DFT results

When cubic GaN is calculated with DFT-PBE, the average ε_∞ is 6.134, the direction-averaged n(0) is 2.477 and the birefringence (n_e − n_o) is 0.000. As measured, it has an electronic permittivity of 5.35 (zinc blende, single crystal, 300 K) and a refractive index of 2.3 (sphalerite, 298 K, average between LO phonon and gap (n infinity)).
We ran DFT-PBEsol on orthorhombic HFeS2 (Cmcm, orthorhombic) (at 12 GPa) (remark: doubtful) and found that its density of states N(E) averaged over approximately E_F ± 0.2 eV is 0.668 states/eV per atom.
We ran rigid-ion Morse (force field) on rhombohedral BaTiO3 (-1.5% biaxial strain in the (0001) plane) (remark: doubtful) and found that its volume per atom is 13 A^3/atom. As measured, unstrained BaTiO3 (R3m) has a volume of 12.84 Å³/atom (diffraction).
When tetragonal HfZrC2O8 (I-4m2, tetragonal) (at 6 GPa) is calculated with DFT-PBEsol, the volume per atom is 9 A^3/atom.
We ran MACE-MPA-0+D3(BJ) (machine-learned potential) on Ba2LaSbO6 (R-3) and found that its E_form is -2.9 eV per atom.
We ran DFT-PBE on SnBi2Te4 (I-4m2) (on the lattice of GeBi2Te4) and found that its average distance from each atom to its closest neighbor is 3.087 Å and its mean Sn-site bond distance (CN = 6) is 3.099 Å.
We ran PW91 on galena (PbS) (Fm-3m) (+3% uniaxial strain along [110]) and found that its volume per atom is 27 A^3/atom. When unstrained PbS (Fm-3m) is measured, the volume is 25.91 Å³/atom (150 K, diffraction).
We ran DFT-PBEsol on a freestanding sheet of Ge2SSe (-2.4% biaxial strain in its plane) (remark: doubtful) and found that its electron effective mass m* is 0.22 m0.
When a freestanding sheet of SnSe2 is calculated with DFT (LDA), the conduction band minimum below the vacuum level is 5.4 eV.
When Mg6S4TeSe (P3) (-1.2% biaxial strain in the (0001) plane) is calculated with PET-OMat-S (machine-learned potential), the strain energy E_s is 1.832 meV per atom and the average in-plane normal stress (+ tensile, − compressive) is -0.981 GPa.
We ran DFT-PBEsol on trigonal Ti2PtSe2Te4 (P3m1, trigonal) and found that its density of states N(E) averaged over approximately E_F ± 0.2 eV is 0.502 states/eV per atom.
When orthorhombic AgCuO (Cmme, orthorhombic) is calculated with DFT-PBE, the harmonic average of the effective mass of holes over crystal directions is 0.403 m0.
We ran DFT (r2SCAN) on tetragonal NbTaC2 (P4/mmm, tetragonal) and found that its density is 11.04 g/cm^3, its average distance from each atom to its closest neighbor is 2.237 Å, its lattice parameter a is 3.164 Å, its c-axis lattice parameter is 4.473 Å and its mean Nb-site bond distance (CN = 6) is 2.237 Å.
We ran DFT (r2SCAN) on rhombohedral Li3Fe3PdO8 (R-3m, rhombohedral) and found that its volume per atom is 10 A^3/atom.
We ran DFT-PBEsol on delta-MgB2H8 (+0.5% biaxial strain in the (100) plane) and found that its harmonic average of the effective mass of holes over crystal directions is 2.023 m0, its strain energy E_s is 0.047 meV per atom and its average in-plane normal stress (+ tensile, − compressive) is 0.186 GPa.
We ran DFT (r2SCAN) on monoclinic Ga4B2N3Sb3 (Cm, monoclinic) and found that its E_form is 0.1 eV per atom.
When tetragonal PbTiO3 is calculated with PBE0, the computed E_gap is 3.6 eV.
We ran DFT-PBE on hexagonal Co2Ni2SiGe (P-6m2, hexagonal) and found that its E_form is -0.3 eV per atom.
We ran PBE+D3(BJ) on trigonal GaBiO4 (P3121, trigonal) and found that its computed E_gap is 0.8 eV.
We ran DFT-PBEsol on tetragonal InP (I4/mcm, tetragonal) and found that its density of states N(E) averaged over approximately E_F ± 0.2 eV is 0.492 states/eV per atom.
We ran DFT-PBE on rutile RuO2 (-1% biaxial strain in the (001) plane) and found that its density of states N(E) averaged over approximately E_F ± 0.2 eV is 0.549 states/eV per atom.
When orthorhombic W3Cu2Al4 (C222, orthorhombic) is calculated with MACE-MPA-0 (machine-learned potential), the volume per atom is 15 A^3/atom.
When orthorhombic Ag2CuSb (Pmn21, orthorhombic) is calculated with PET-OMAD-S (machine-learned potential), the E_form is 0.1 eV per atom.
We ran SCAN on a freestanding sheet of Ga2SeS and found that its computed min. direct gap is 2.735 eV.
When WMo3Se4Te4 (Pm) is calculated with HSEsol, the computed E_gap is 1.1 eV.
We ran DFT (r2SCAN) on monoclinic Ni7AuIn4 (P2/m, monoclinic) and found that its min. In–1NN distance is 2.513 Å and its largest In–ligand distance in the first coordination shell is 3.338 Å.
We ran DFT-PBE on a sheet of HfSeTe and found that its E_form is -1.1 eV per atom.
When SnSi4C3Ge2 (P3m1) is calculated with DFT-PBEsol, the volume per atom is 15 A^3/atom.
We ran SCAN on orthorhombic Au3TaS2Te2 (Cmm2, orthorhombic) and found that its volume per atom is 27 A^3/atom.
We ran PET-MAD-S 1.6 (machine-learned potential) on tetragonal Ga2Al2B3As7 (I-4m2, tetragonal) and found that its bulk elastic modulus is 87 GPa.
When cubic Sr2ZrHfO6 (Fm-3m, cubic) is calculated with DFT (r2SCAN) (remark: doubtful), the harmonic average of the effective mass of holes over crystal directions is 1.261 m0.
When vysotskite (PdS) (P42/m) (at 3 GPa) is calculated with MACE-MPA-0 (machine-learned potential), the volume per atom is 18 A^3/atom. Experimentally, PdS (P42/m) at ambient pressure has a volume of 17.07 Å³/atom (diffraction).